Simulation summary

Within CHGNet 0.3.0 (machine-learned potential), FeNbO2Se2 in #65 (remark: not the ground state; without LO-TO splitting) is found to have a top zone-centre optical mode of 675 cm⁻¹.
calcium selenate in #180 was studied in MACE-MPA-0 (machine-learned potential) (remark: without LO-TO splitting), where its top zone-centre optical mode equals 849 cm⁻¹.
Within PBEsol, RbCaInP2 in P-4m2 (+2.4% biaxial strain in the (001) plane, other dimensions held) (remark: without LO-TO splitting) is found to have a top zone-centre optical mode of 305 cm⁻¹.
TmNiP in F-43m was studied in PET-OMat-S (machine-learned potential) (remark: without LO-TO splitting), where its top zone-centre optical mode equals 238 cm⁻¹.
Within PET-MAD-S 1.6 (machine-learned potential), Ag5CuSb2 in #25 (remark: without LO-TO splitting) is found to have a top zone-centre optical mode of 145 cm⁻¹.
Within PBEsol, HfPb in #221 (remark: without LO-TO splitting) is found to have a top zone-centre optical mode of 119 cm⁻¹.
MgZn3S4 in P3m1 was studied in PET-OMat-S (machine-learned potential) (remark: without LO-TO splitting), where its top zone-centre optical mode equals 380 cm⁻¹.
Within PET-MAD-S 1.6+D3(BJ) (machine-learned potential), Al4TeSe2S in #156 (remark: without LO-TO splitting) is found to have a top zone-centre optical mode of 453 cm⁻¹.
Li2CdPb in Fm-3m (on the lattice of Li2MgPb) was studied in PBEsol (remark: without LO-TO splitting), where its top zone-centre optical mode equals 291 cm⁻¹.
A two-dimensional crystal of copper tungsten sulfide was studied in r²SCAN (remark: without LO-TO splitting), where its top zone-centre optical mode equals 459 cm⁻¹.
Within PBE+D3(BJ), W3MoS7Se in #156 (under biaxial strain of -1% in the (0001) plane) (remark: without LO-TO splitting) is found to have a top zone-centre optical mode of 469 cm⁻¹.
chalcopyrite silver aluminum selenide was studied in PBE+D4 (remark: without LO-TO splitting), where its top zone-centre optical mode equals 360 cm⁻¹.
Within PET-MAD-S 1.6 (machine-learned potential), Pb2Sn8Se5Te5 in #8 (remark: without LO-TO splitting) is found to have a top zone-centre optical mode of 144 cm⁻¹.
In experiments on unstrained PbTiO3 (tetragonal, P4mm), the highest zone-centre phonon is 794 cm⁻¹ (single crystal, A1(LO3) mode, Raman). Within PBEsol, tetragonal PbTiO3 in P4mm (+3% biaxial strain in the (001) plane, other dimensions held) (remark: without LO-TO splitting) is found to have a top zone-centre optical mode of 670 cm⁻¹.
Within MACE-MPA-0+D3(BJ) (machine-learned potential), In2GeSnO7 in #8 (remark: without LO-TO splitting) is found to have a top zone-centre optical mode of 856 cm⁻¹.
Within BLYP, ZrTiCo2Bi2 in #115 (remark: without LO-TO splitting) is found to have a top zone-centre optical mode of 220 cm⁻¹.
CsMn2B2 in #139 was studied in MACE-MPA-0 (machine-learned potential) (remark: without LO-TO splitting), where its top zone-centre optical mode equals 599 cm⁻¹.
As measured, ZnS (F-43m) has a highest zone-centre phonon of 277.5 cm⁻¹ (16 K, Raman scattering). Within LDA, cubic zinc sulfide (remark: without LO-TO splitting) is found to have a top zone-centre optical mode of 292 cm⁻¹.
Within PBE, LuSc2N3 in #71 (uniaxial [001] strain of +2.4%, laterally clamped) (remark: without LO-TO splitting) is found to have a top zone-centre optical mode of 520 cm⁻¹.
Hg2ZnS2Se in #156 (uniaxial [1-100] strain of -3%, laterally clamped) was studied in Stillinger-Weber (force field) (remark: without LO-TO splitting), where its top zone-centre optical mode equals 435 cm⁻¹.
Li2Ag in P6/mmm was studied in PBE (remark: without LO-TO splitting), where its top zone-centre optical mode equals 398 cm⁻¹.
Measurements on InAs (F-43m) find a highest zone-centre phonon of 215 cm⁻¹ (polycrystal, far-infrared reflectivity). rock-salt indium arsenide in #225 was studied in PBEsol (remark: without LO-TO splitting), where its top zone-centre optical mode equals 124 cm⁻¹.
MgAlSe2I in P2/m was studied in TPSS (remark: without LO-TO splitting), where its top zone-centre optical mode equals 371 cm⁻¹.
Within PBE, Co2PBr in #187 (-1.5% (0001) biaxial strain, out-of-plane dimension fixed) (remark: without LO-TO splitting) is found to have a top zone-centre optical mode of 419 cm⁻¹.
Within SevenNet-l3i5 (machine-learned potential), Sr2MgB2Se6 in #12 (remark: without LO-TO splitting) is found to have a top zone-centre optical mode of 759 cm⁻¹.
Within PBEsol, ScYAl2O6 in Imm2 (remark: without LO-TO splitting) is found to have a top zone-centre optical mode of 756 cm⁻¹.
In experiments on unstrained CdSe (zincblende, F-43m), the zone-centre TO phonon is 169 cm⁻¹ (300 K). zinc-blende cadmium selenide (under biaxial strain of -0.75% in the (111) plane) was studied in PBEsol (remark: without LO-TO splitting), where its top zone-centre optical mode equals 171 cm⁻¹.
B2 AuMg in Pm-3m (+3.6% uniaxial strain along [001], other dimensions held) was studied in PET-OMat-S (machine-learned potential) (remark: without LO-TO splitting), where its top zone-centre optical mode equals 174 cm⁻¹.
As measured, unstrained GeTe (R3m) has a highest zone-centre phonon of 123 cm⁻¹ (Raman). alpha-germanium telluride in #160 (under biaxial strain of -1.5% in the (0001) plane) was studied in PBEsol (remark: without LO-TO splitting), where its top zone-centre optical mode equals 131 cm⁻¹.
Within SevenNet-0+D3(BJ) (machine-learned potential), a two-dimensional crystal of bismuth chloride (at the lattice parameters of YCl3) (remark: without LO-TO splitting) is found to have a top zone-centre optical mode of 253 cm⁻¹.
As measured, Ba2YNbO6 (Fm-3m) has a highest zone-centre phonon of 806 cm⁻¹ (powder, Raman). Within PBEsol, double perovskite BYNO (remark: without LO-TO splitting) is found to have a top zone-centre optical mode of 805 cm⁻¹.
AlB2-type hafnium diboride (under biaxial strain of +1.6% in the (0001) plane) was studied in PBEsol (remark: without LO-TO splitting), where its top zone-centre optical mode equals 760 cm⁻¹.